Calculated properties

r²SCAN+D3(BJ) run on Sn2Ta2SSe7 (space group P3m1), +1.6% (0001) biaxial strain finished: (0001) out-of-plane strain = -1.004 %
Hartree-Fock run on platinum zinc lead oxide (PtZnPb2O6) (space group R3), R3 chemical order, 40% hetero-pairs (remark: doubtful: it includes the strain energy of another functional's geometry) finished: ΔE relative to the R3 ordered structure (68% unlike pairs) = -138.0 meV per atom
DFT-PBEsol run on ordered In0.75Ga0.25Te (space group Pmmm), uniaxial [010] strain of -0.8% finished: theoretical band gap = 0.00 eV
DFT-r2SCAN run on ordered ZnGa0.5Al0.5 (space group C2/m), +1.2% (001) biaxial strain finished: average volume per atom = 15.6 Å^3/atom
WC run on indium gallium phosphide (In5GaP6) (space group P3m1) finished: orientationally averaged effective hole mass (harmonic average) = 0.131 m_0
DFT-HSE06 run on barium bismuth iodide (Ba2BiI) (space group R-3m) finished: E_form = -1.56 eV/atom
DFT-PBEsol run on Y4PdCu2Zn intermetallic (space group R-3m) finished: theoretical band gap = 0.00 eV
SevenNet-0 (machine-learned potential) run on Pb6SSe4Te (space group P3m1), -1.2% (0001) biaxial strain finished: average volume per atom = 30.1 Å^3/atom
PET-OMat-S (machine-learned potential) run on Sc2SbSe (space group R-3m) finished: average volume per atom = 23.0 Å^3/atom
rSCAN run on BaRu2SbP (space group I4mm), at the lattice parameters of BaRu2AsP finished: theoretical band gap = 0.00 eV
DFT-r2SCAN run on W2Mn3Co (space group R-3m) finished: reflectance at 589 nm = 64.20 %, optical constant n at 589 nm = 3.166, imaginary part of the refractive index at 589 nm = 4.245, optical constant n at 193 nm = 1.038, imaginary part of the refractive index at 193 nm = 2.779
DFT-r2SCAN run on Sc3Ti3FeBiSb (space group P-6) finished: a-axis length = 7.353 Å, lattice constant c = 3.951 Å, ρ = 5.970 g/cm3, mean distance to the closest neighbouring atom = 2.742 Å
MACE-MPA-0 (machine-learned potential) run on lanthanum titanium aluminum oxide (La3TiAl2O9) (space group P-3m1), -1.5% (11-20) biaxial strain finished: energy relative to the unstrained structure = 6.269 meV per atom, mean biaxial stress (tension positive) = -5.918 GPa
DFT-HSE06 run on yttrium silicide (YSi3) (space group Pm-3m) finished: E_form = -0.16 eV/atom
DFT-r2SCAN run on Ag2Ni intermetallic (space group P-3m1) finished: density of states N(E) averaged over approximately EF ± 0.2 eV = 0.658 states/eV per atom, average Fermi velocity = 4.626 10⁵ m/s
SOGGA run on Fe5Co2Ni (space group Cmm2), -1% uniaxial strain along [100] finished: magnetic moment per atom = 2.01 Bohr magnetons per atom
DFT-r2SCAN run on calcium vanadium chromium boride (CaVCrB6) (space group Imm2) finished: density of states N(E) averaged over approximately EF ± 0.2 eV = 0.374 states/eV per atom
DFT (LDA) run on FeNi (space group Pmma), on the lattice of FePd finished: magnetic moment per atom = 1.68 Bohr magnetons per atom; vs expt.: unstrained Fe0.5Ni0.5 (alloy, Fm-3m): saturation moment per atom 1.69 μB (experimental value quoted from Swartzendruber et al.)
DFT-r2SCAN run on LiZr2Mo intermetallic (space group P4/mmm) finished: E_form = 0.10 eV/atom
r²SCAN+D3(BJ) run on C4H6N6O3 (space group C2/c) finished: theoretical band gap = 2.44 eV
DFT-r2SCAN run on B3NAs2 (space group P3m1) finished: ρ = 4.848 g/cm3, mean distance to the closest neighbouring atom = 1.831 Å, a-axis length = 3.174 Å, lattice constant c = 15.41 Å, mean distance between the B site and its first-shell neighbors = 1.922 Å
MACE-MPA-0 (machine-learned potential) run on YFO (space group P4mm) (remark: not the ground state; without LO-TO splitting) finished: highest phonon wavenumber at q = 0 (without LO–TO splitting) = 609 cm^-1
PBEsol+DMFT run on Fe2Pd9Bi intermetallic (space group I4/mmm), I4/mmm chemical order, 56% hetero-pairs finished: maximum long-time d-shell magnetic moment in the paramagnetic phase = 3.021 μ_B, largest instantaneous d-electron local moment = 3.120 μ_B
rMGGAC run on CoNiCu (space group P4/nmm) (remark: doubtful: the run may have ended in a false, metastable or unconverged electronic or spin state) finished: density of states N(E) averaged over approximately EF ± 0.2 eV = 0.678 states/eV per atom, DOS spin polarization near EF = -54.79 %, max. atomic spin moment ms = 2.025 μ_B